First-principles data

Compound, Space group, System, Method, Remark, Result, lab value
TaIr5, Cmmm, -, r2SCAN+rVV10+SOC, -, volume 14.5 Å³ per atom, -
MnZn3O4, P-43m, -, RPA@r2SCAN, -, energy of mixing from ZnO and MnO in the F-43m structure 15.68 meV/atom, -
BaAl2SiSe6, P1, ε_biax = -1.2% in the (010) plane, DFT-PBEsol, -, computed smallest direct gap 2.243 eV, -
Ti2WNi, Fm-3m, -, DFT-r2SCAN, -, electron-phonon coupling constant λ 0.134; electrons' mean free path at 300 K 13.29 nm, -
Sc2AsPO6, R3m, -, DFT-r2SCAN, doubtful, mean electron mass 2.91 electron masses, -
Zr2RhHg, P4/mmm, -, DFT-HSE06, doubtful: it relaxed to a cell whose proportions differ from the given one's by over 8%, energy of formation -0.53 eV per atom, -
Cu3PSe4, P-43m, -, DFT-HSE06, -, bulk modulus 64 GPa, -
TlHgInCl6, P312, -, DFT-HSE06, -, computed band gap 3.76 eV, -
Pb2Zn2Se3Te, R3m, on the lattice of Cd2Zn2Se3Te, M06-SX, -, computed smallest direct gap 1.478 eV, -
LuTaN2O, Fmm2, -, DFT-r2SCAN, -, volume 12.2 Å³ per atom, -
BaSbO3, R3, -, DFT-r2SCAN, -, computed band gap 2.74 eV, "BaSbO3 (breathing-distorted cubic perovskite, Fm-3m): smallest direct gap 2.54 eV (powder, 300 K, diffuse reflectance spectroscopy)"
Nb4CN, Cmmm, in the unit cell of Hf4CN, PET-OMAD-S (machine-learned potential), -, lowest optical phonon at the zone centre (negative if imaginary) -245.7 cm⁻¹, -
Li4ZrS4, I-42m, -, WC, -, computed smallest direct gap 3.208 eV, -
CsK2ScP2O8, P-3m1, "+2.4% strain along [11-20], no Poisson relaxation", DFT-r2SCAN, -, "energy relative to the unstrained cell 4.254 meV/atom; uniaxial stress, positive in tension 3.759 GPa", -
Ta2Nb, P4/nmm, -, DFT-HSE06, -, density of states within about 0.2 eV of the Fermi level 1.172 states/eV per atom, -
B20 PtAl, P213, +3.6% uniaxial strain along [111], MEAM (force field), -, "energy relative to the unstrained cell 7.391 meV/atom; uniaxial stress, positive in tension 4.109 GPa", -